Calculated properties

- LiPd2Sn in Fm-3m, No. 225: rev-vdW-DF2 elastic modulus C44 50.83 GPa, isotropic Poisson ratio (VRH) 0.420
- HfZrNb2O8 in P-4m2, No. 115, -3% biaxial strain in the (001) plane: GGA-PBE V/N 10.6 Å³/atom
- ordered Ta0.25Nb0.75Bi in Pmm2, No. 25, +1% uniaxial strain along [001]: GGA-PBE elastic strain energy 0.508 meV atom⁻¹, uniaxial stress (tension positive) 0.765 GPa
- CuRhAs in P-62m, No. 189: PET-OMat-S (machine-learned potential) minimum optical phonon frequency ω_min at the Γ point (imaginary modes negative) 81.00 cm⁻¹
- AuInAsI in P3m1, No. 156: rSCAN calculated band gap 0.00 eV
- Li2MnV3O8 in R3m, at 2 GPa: GGA-PBE lattice constant a 5.771 angstrom, lattice constant c 14.71 angstrom, D_calc 4.105 g cm⁻³, mean NN distance 1.939 angstrom, minimum distance from Li to its nearest neighbors 1.910 angstrom, longest Li–neighbour distance in the first coordination sphere 2.092 angstrom
- delafossite CuYO2 in R-3m, No. 166: GGA-PBEsol conduction-band effective mass 0.65 m_0
- RhCuAl2 in Fm-3m, +3.38% shear strain between [001] and [110]: SCAN DOS near EF (about ±0.2 eV) 0.342 states/eV per atom, Fermi velocity averaged over the Fermi surface 8.709 10⁵ m/s
- Pb2HfSnO6 in P4/mmm, No. 123: PW91 harmonic mean of the directional hole effective masses 1.676 m_0
- ordered Zr0.25Ti0.75N in Cmmm, No. 65: r²SCAN V/N 10.3 Å³/atom
- pyrochlore Lu2Zr2O7 in Fd-3m, No. 227: GGA-PBEsol K0 179 GPa
- zinc-blende ZnS, +1.5% uniaxial strain along [111]: MACE-MPA-0 (machine-learned potential) V/N 20.4 Å³/atom; vs expt.: unstrained ZnS (F-43m): volume 19.78 Å³/atom (diffraction)
- BFO (BiFeO3) in P4mm, No. 99, +3% biaxial strain in the (001) plane: rev-vdW-DF2 lattice constant a 3.826 angstrom, lattice constant c 4.539 angstrom, D_calc 7.817 g cm⁻³, mean NN distance 2.005 angstrom, minimum distance from Fe to its nearest neighbors 1.845 angstrom, longest Fe–neighbour distance in the first coordination sphere 1.996 angstrom; vs expt.: unstrained BiFeO3 (rhombohedral R3c): density 8.33 g/cm³ (powder, X-ray density, XRD Rietveld)
- ordered TlCl0.5I0.5 in R-3m, No. 166, on the lattice of K2ClI: GGA-PBEsol (remark: without LO-TO splitting) top zone-centre optical mode 112 cm⁻¹
- Al3As2Sb in P3m1, No. 156: PET-MAD-S 1.6 (machine-learned potential) Voigt–Reuss–Hill shear modulus 34.53 GPa, E_VRH 87.12 GPa, elastic modulus C11 110.6 GPa, elastic modulus C12 37.61 GPa, elastic modulus C13 31.29 GPa, elastic modulus C33 126.8 GPa
- zirconium oxide (ZrO2) in P4_2/nmc, No. 137: SevenNet-l3i5 (machine-learned potential) minimum optical phonon frequency ω_min at the Γ point (imaginary modes negative) 61.71 cm⁻¹